Formula  Space group  experimental value  Method  Result
Ca2Mg3Zn3Ge3  P-62m  -  r2SCAN  electrons per atom (filled shells, Zn 3d) 10; band centre from the Fermi level (filled shells, Zn 3d) -7.45 eV; electrons per atom (filled shells, Ge 4s) 1.7; band centre from the Fermi level (filled shells, Ge 4s) -8.50 eV; electrons per atom (filled shells, Ge 4p) 4.3; band centre from the Fermi level (filled shells, Ge 4p) -2.33 eV
La2AlGe2  C2/m  -  r2SCAN  mean Bader basin volume (La) 24.5 Å³; mean Bader basin volume (Al) 15.2 Å³; mean Bader basin volume (Ge) 31.5 Å³
monoclinic Ge2LiO6Sc  P21/c, #14  -  r2SCAN  r2SCAN gap without the coupling 4.53 eV
tetragonal Ba2CuPt3Zn4  P-4m2, #115  -  r2SCAN  permittivity at 633 nm (ε1) -6.8; permittivity at 633 nm (ε2) 14
tetragonal Ce4O7S3Si2  I41/amd, #141  -  r2SCAN  largest spin moment within a sphere 0.95 μB; mean spin splitting in the top 1 eV of filled states 0.001 eV; mean spin splitting in the bottom 1 eV of empty states 0.004 eV; best other order less best altermagnet 0.1 meV per magnetic atom
GdHg  Pm-3m  volume 25.72 Å³/atom (diffraction)  r2SCAN  volume 26.0 Å³/atom
monoclinic C13H15N3O2  P21/m, #11  -  r²SCAN+rVV10  electron effective mass 5.10 m_e
monoclinic F6Sn2Zn  C2/m, #12  -  r²SCAN+rVV10  electrons per atom (filled shells, F 2p) 5.6; band centre from the valence band top (filled shells, F 2p) -3.81 eV